Simulation summary

PbMnWO6 [P312], spins parallel; LDA+U; largest spin moment on one atom: 2.670 μB
Ag₂FeSnS₄ [Fmm2, #42]; HSEsol; largest spin moment on one atom: 3.418 μB
NiTa₂F₁₂ [P1̄, #2]; r2SCAN meta-GGA; largest spin moment on one atom: 1.775 μB
LiY₂RuO₆ [P2₁/c, #14]; r2SCAN meta-GGA; largest spin moment on one atom: 2.036 μB
CsScMnCl6 [P312]; HSE06 hybrid DFT; largest spin moment on one atom: 4.581 μB
nickel molybdate [Cmcm, #63], spins parallel; r2SCAN meta-GGA; largest spin moment on one atom: 1.645 μB [experimental value: NiMoO4 (C2/m): ordered moment 1.45 μB (for Ni, 1.5 K, neutron powder diffraction)]
MgV₂O₅ [Cmcm, #63]; PBEsol+SOC; largest spin moment on one atom: 0.986 μB; largest orbital moment on one atom, in size: 0.028 μB
ZnMoF₆ [P4/mmm, #123], P4/mmm order with 67% unlike pairs; r2SCAN meta-GGA; largest spin moment on one atom: 1.715 μB